GGA-PBEsol gives Cd3SnS3Se [R3m] a volume of 21.3 Å³ per atom.

r²SCAN+D3(BJ) gives Sc3Ru2Al [P4/mmm] a volume of 17.1 Å³ per atom.

GGA-PBEsol predicts that Hf2GeSiO8 [C2/m] has a volume of 10.6 Å³ per atom.

r²SCAN gives Cu2ZnZrS2Te2 [Fmm2] (at 4 GPa) a volume of 21.6 Å³ per atom.

GGA-PBEsol predicts that NiAuCu2Sn8 [I4/mmm] has a volume of 22.1 Å³ per atom.

r²SCAN predicts that Ba2CuPdSn6 [Amm2] has a volume of 27.1 Å³ per atom.

Measurements on Li2O (Fm-3m) find a volume of 8.26 Å³/atom (diffraction). r²SCAN-L predicts that Li2O [P42/mnm] has a volume of 9.2 Å³ per atom.

PBEsol+D3(BJ) predicts that Ga4TeS3H4 [P1] (remark: doubtful: it relaxed to a cell whose proportions differ from the given one's by over 8%) has a volume of 18.1 Å³ per atom.

r²SCAN gives Sr3Ca3GeO8 [C2/m] a volume of 15.4 Å³ per atom.

Experiment gives In2S3 (R-3c) a volume of 21.83 Å³/atom (diffraction). PET-MAD-S 1.6+D3(BJ) (machine-learned potential) predicts that In2S3 [R-3c] has a volume of 21.9 Å³ per atom.

r²SCAN predicts that IrSbTe [P213] has a volume of 22.3 Å³ per atom.

r²SCAN+SOC gives VNb5N3 [Cm] a volume of 13.0 Å³ per atom.

PET-OMat-S (machine-learned potential) gives Ag2MnPbS4 [I-42m] a volume of 24.2 Å³ per atom.

MS1 gives Ca2SnF8 [C2/m] a volume of 14.3 Å³ per atom.

PET-OMat-S (machine-learned potential) gives HfZn3 [Pm-3m] a volume of 16.5 Å³ per atom.

LDA gives Sr2Ni3P4 [P-4m2] a volume of 15.9 Å³ per atom.